Calculated properties

| Formula | Symmetry | Case | observed | Method | Result |
|---|---|---|---|---|---|
| orthorhombic LiAlZrO4 | Imma, no. 74 | neutral vacancy on the oxygen sublattice (VO), O-rich conditions | - | r²SCAN | defect formation energy 6.92 eV |
| MgTi2O4 | Cmcm | no spin | - | r²SCAN | volume per atom 9.8 Å³/atom |
| tetragonal ScVGe | I4/mmm, no. 139 | - | - | r²SCAN | Wulff shape elongation 1; equilibrium crystal shape (ECS) flatness 1.64; surface area fraction of the dominant form on the equilibrium crystal shape 44 %; weighted surface energy γ̄ (Wulff shape) 1.403 J/m²; formation energy at a particle size of 5 nm -0.489 eV atom⁻¹; sphericity of the equilibrium crystal shape 0.87 |
| tetragonal V8Cr | I4/mmm, no. 139 | - | - | r²SCAN | volumetric mass density 6.45 g/cm3; cohesion energy 4.53 eV atom⁻¹; density of states at the Fermi energy 1.27 per eV per atom |
| trigonal SrMg2N2 | P-3m1, no. 164 | - | - | DD-RSH-CAM with spin-orbit coupling | computed Eg^dir − Eg (DD-RSH-CAM) 0.00 eV |
| cubic GdRhTe (110) surface | F-43m, no. 216 | - | - | r2SCAN+rVV10 | E_vac − EF 3.28 eV |
| WO2Cl2 | Pmc21 | - | WO2Cl2 (Cc): band gap = 2.8 eV (UV-vis diffuse reflectance) | HSE | computed direct gap Eg^dir 3.32 eV |
| Cu2BeSiSe4 | I-42m | - | - | r²SCAN | volumetric mass density 5.06 g/cm3; ΔE vs. competing phases 37 meV/atom; cohesion energy 3.77 eV atom⁻¹ |
| tetragonal NaYTe4 | P4/nbm, no. 125 | - | - | r²SCAN | volumetric mass density 5.50 g/cm3; ΔE vs. competing phases 38 meV/atom; cohesion energy 3.40 eV atom⁻¹ |
| cubic TiV2O4 | Fd-3m, no. 227 | face: (1 0 0) | - | r2SCAN+rVV10 | surface energy of the most stable (100) termination 1.57 J/m² |
| orthorhombic Li2Ga | Cmcm, no. 63 | - | formation enthalpy = -73.8 kJ/mol, or -0.255 eV per atom (by direct reaction calorimetry) | r2SCAN+rVV10 | formation energy -0.31 eV atom⁻¹ |
| monoclinic LiInP2Se6 | C2, no. 5 | - | - | HSE06+D3 | computed direct gap Eg^dir 2.25 eV; bandgap calculated with spin–orbit coupling (SOC) 2.11 eV; volumetric mass density 4.80 g/cm3; ΔE vs. competing phases -27 meV/atom |
| monoclinic SrHfGeO5 | C2/c, no. 15 | - | - | r²SCAN | magnetic moment 0.00 μB/atom |
| FeSi-type RuSi | P2_13, no. 198 | interstitial fluorine atom (F_{i}) | - | the study of a defect (r2SCAN, against HSE06's band edges) | defect formation energy at mid-gap under the most favorable growth conditions 5.50 eV; ΔEf of the interstitial (EF at mid-gap, μ of the pure element) 1.61 eV |
| Mg2Ni3P | R-3m | (20-25) surface, no spin | - | r2SCAN+rVV10 | E_vac − EF 3.95 eV |
| triclinic K2LiTa6O12(PO4)3 | P1, no. 1 | - | - | HSE | volume per atom 14.7 Å³/atom |